Simulation summary

Calculations on Cd2Ta2O7 [Fd-3m] (+4.5% shear strain between [001] and [110]) with HSE06@PBE yield a calculated smallest direct gap of 4.073 eV.

As measured, unstrained ZnGeN2 (Pna21) has a highest zone-centre phonon of 785.9 cm⁻¹ (single crystal, polarized micro-Raman). With MACE-MPA-0 (machine-learned potential), we obtain for zinc germanium dinitride [No. 156] (in the ZnSiN₂ lattice) (remark: without LO-TO splitting) a highest zone-center phonon of 788 cm-1.

With LAK, we obtain for Ta₃AlC₂ MAX phase (remark: doubtful: it includes the strain energy of another functional's geometry) a formation energy of -0.6 eV/atom.

With DFT-PBEsol, we obtain for TaNO [C2/m] (+1.6% uniaxial strain along [100]) a hole mass (harmonic mean over directions) of 1.097 m_e, an energy relative to the unstrained cell of 2.564 meV/atom and a uniaxial stress, positive in tension of 3.949 GPa.